Computed values

According to r²SCAN+SOC, Ti8CoAu3 (P4/mmm) has a Co orbital moment for magnetization along the c axis of 0.040 μ_B. According to r²SCAN, Zr2CuSi (P21/m) has a total magnetic moment per atom of 0.00 μB/atom. At the r²SCAN+rVV10 level, recoil-free γ-ray resonance absorption by gold-197 in AuSe3SnY (Pnma, orthorhombic) shows a Mössbauer quadrupole splitting of gold of -4.45 mm/s, a Vzz(Au) of -41.9 ×10²¹ V/m² and an EFG asymmetry parameter η at the Au site of 0.05. At the r²SCAN level, Sr3Ir2Ge2 (Pbcm) shows a Vzz(Ir) of 30.7 ×10²¹ V/m², an EFG asymmetry parameter η at the Ir site of 0.95, a magnitude of CQ(Ir) of 606 MHz and a highest Ir NQR frequency of 346 MHz. According to r²SCAN, Ge2PSr5 (I4/mcm, tetragonal) has a total magnetic moment per atom of 0.00 μB/atom. At the r²SCAN+rVV10 with HSE06 band edges level, ZnAs(010) (Pbca) contacted by PtIn2(110) (Fm-3m) (remark: this method failed a lab check: a barrier's change between two metals on one substrate) shows a Schottky barrier to the conduction band of 0.70 eV and a Schottky barrier to the valence band of 0.21 eV. At the r²SCAN+rVV10 level, ordered CuInTe1.5S0.5 (C2, monoclinic) shows a square root of the a-axis mean-square displacement of Te at 298 K of 0.110 Å, a b-axis RMS displacement of Te at 298 K of 0.108 Å, an rms thermal displacement of Te atoms parallel to c at 298 K of 0.106 Å, a square root of the a-axis mean-square displacement of S at 298 K of 0.107 Å, a b-axis RMS displacement of S at 298 K of 0.108 Å and an rms thermal displacement of S atoms parallel to c at 298 K of 0.109 Å. According to r²SCAN, AuCuF6 (R-3, rhombohedral) (at 300 K) has a frequency below which phonons contribute 50% of κL in 100 nm grains of 63 cm-1 and a frequency below which phonons contribute 90% of κL in 100 nm grains of 254 cm-1. At the r²SCAN level, TiSn(PO4)2 (P21/m) shows a square root of the a-axis mean-square displacement of P at 298 K of 0.086 Å, a b-axis RMS displacement of P at 298 K of 0.074 Å, an rms thermal displacement of P atoms parallel to c at 298 K of 0.082 Å, a square root of the a-axis mean-square displacement of O at 298 K of 0.104 Å, a b-axis RMS displacement of O at 298 K of 0.098 Å and an rms thermal displacement of O atoms parallel to c at 298 K of 0.104 Å. According to r²SCAN+SOC, Fe2Ga3 (P-3m1, trigonal) has a magnetocrystalline anisotropy constant of 1.26 MJ/m³ and a MAE of 0.29 meV per magnetic atom. At the r²SCAN+rVV10 level, I41md TaP(001) on Pnma Ca2SiO4(100) shows a d_min (film–substrate) of 3.03 Å and an interface dipole (ID) of 0.72 eV. At the r²SCAN level, BaIn4Pt4 (P4_2/nmc, tetragonal) shows a Vzz(Pt) of -19.4 ×10²¹ V/m² and an EFG asymmetry parameter η at the Pt site of 0.30. At the r²SCAN with HSE06 band edges level, Nb-site Ti (Ti_{Nb}) in T-yttrium niobate (in the growth that favours it most) (remark: further charges may be stable) shows an energy of formation for net charge -1 with the electron chemical potential at the VBM of 2.69 eV. According to r²SCAN+SOC, Ca3Mn(SO4)2(OH)6·3H2O (P6_3/mmc, hexagonal) has a magnetocrystalline anisotropy constant of -0.0002 MJ/m³ and a MAE of -0.0004 meV per magnetic atom. At the HSE level, a Cu monovacancy (v_{Cu}) in Cu3STe3V (R3m, rhombohedral) shows a (0/-1) defect level above the top of the valence band of 0.06 eV and a (0/-1) defect level below the bottom of the conduction band of 0.99 eV. At the r²SCAN level, La5MnO16Os3 (P-1, triclinic) shows a width of the magnon spectrum of 59 meV and a maximum spin-wave velocity of 7.1 km/s. According to r²SCAN+SOC, HfV2 (I4122) has a magnetocrystalline anisotropy constant of -0.95 MJ/m³ and a MAE of -0.15 meV per magnetic atom. At the r²SCAN with HSE06 band edges level, Nb on Sc's site in Sc11Nb3O24 (P1) (site 1a at 0.51 0.51 0.5, in the growth that favours it most) (remark: further charges may be stable) shows an energy of formation for net charge +2 with the electron chemical potential at the VBM of -7.24 eV. According to r²SCAN, Au2Hf3In3 (P-62m, hexagonal) has an EFG asymmetry parameter η at the Hf site of 0.63, a highest Hf NQR frequency of 344 MHz, a Vzz(Au) of 1.79 ×10²¹ V/m² and an EFG asymmetry parameter η at the Au site of 0.00. At the HSE level, a P–P defect pair (P_{C}–P_{C}) in C (carbon) (Fd-3m, cubic) shows a binding energy of the complex for P_{C}^{+1} + P_{C}^{+1} → (P_{C}–P_{C})^{+2} (positive if bound) of -2.71 eV. According to r²SCAN, GeIr3Sc2 (R-3m, rhombohedral) has a magnitude of CQ(Ir) of 474 MHz and a highest Ir NQR frequency of 273 MHz. Measurements on SbSI (Pnma) find a volume of 29.73 Å³/atom (diffraction). According to revTPSS, paraelectric antimony sulfoiodide (Pnma, orthorhombic) has an atomic volume of 30.3 Å³ per atom. According to r²SCAN+rVV10, Au3Br4Cs8 (C2/m, monoclinic) has a m*_DOS (electrons) of 1.9 m0, an effective conduction band density of states (300 K) of 6.4e+19 per cm³, a hole effective mass of 3.6 m0, a mdh* of 5.0 m0 and a hole effective density of states (Nv) at 300 K of 2.8e+20 per cm³. At the r²SCAN level, GaIr5Mg2Si2 (P4/mbm, tetragonal) shows a fraction of daylight transmitted by a 10-nm-thick film of 29 %. At the r²SCAN level, Ag3Au4Cu (I4/mmm, tetragonal) shows a Vzz(Au) of 6.12 ×10²¹ V/m² and an EFG asymmetry parameter η at the Au site of 0.25. According to r²SCAN, recoil-free γ-ray resonance absorption by iridium-193 in CaIr2NbV (I-4m2, tetragonal) has a Mössbauer quadrupole splitting of iridium of -4.11 mm/s, a Vzz(Ir) of -26.6 ×10²¹ V/m² and an EFG asymmetry parameter η at the Ir site of 0.08. According to DD-RSH-CAM, W-site vanadium in triclinic La2O9W2 (site 2i at 0.34 0.35 0.8) has a (-1/-2) defect level below the bottom of the conduction band of 2.14 eV. At the r²SCAN with HSE06 band edges level, interstitial Te in Be4Te3Se (P-4m2) shows a (0/-2) defect level above the top of the valence band of 2.13 eV and a (0/-2) defect level below the bottom of the conduction band of 0.49 eV. According to r²SCAN, CoGd2Ge2 (C2/m, monoclinic) has a distance to the convex hull of 0.0 meV per atom, an electronic density of states at the Fermi level N(EF) of 0.54 per eV per atom, a band-structure Sommerfeld coefficient γ_band of 6.30 mJ/(mol K²) and a density of 8.46 g/cm3. According to HSE06 with a spin-orbit shift, monolayer PtSe2 stacked on monolayer Bi2Te2Se has a calculated bandgap of Bi2Te2Se of 0.506 eV and a calculated bandgap of PtSe2 of 1.741 eV. At the r²SCAN+rVV10 and r²SCAN level, ordered BaAgAs0.5P0.5 (P-6m2, hexagonal) shows a polaron mass for electrons of 0.61 m0. At the r²SCAN level, TiMnAu4 (P4/mmm) (remark: elastically unstable) shows an elastic constant C11 of 145 GPa, an elastic constant C12 of 154 GPa, an elastic constant C13 of 121 GPa, an elastic constant C33 of 219 GPa, an elastic constant C44 of 58.8 GPa and an elastic constant C66 of 98.3 GPa.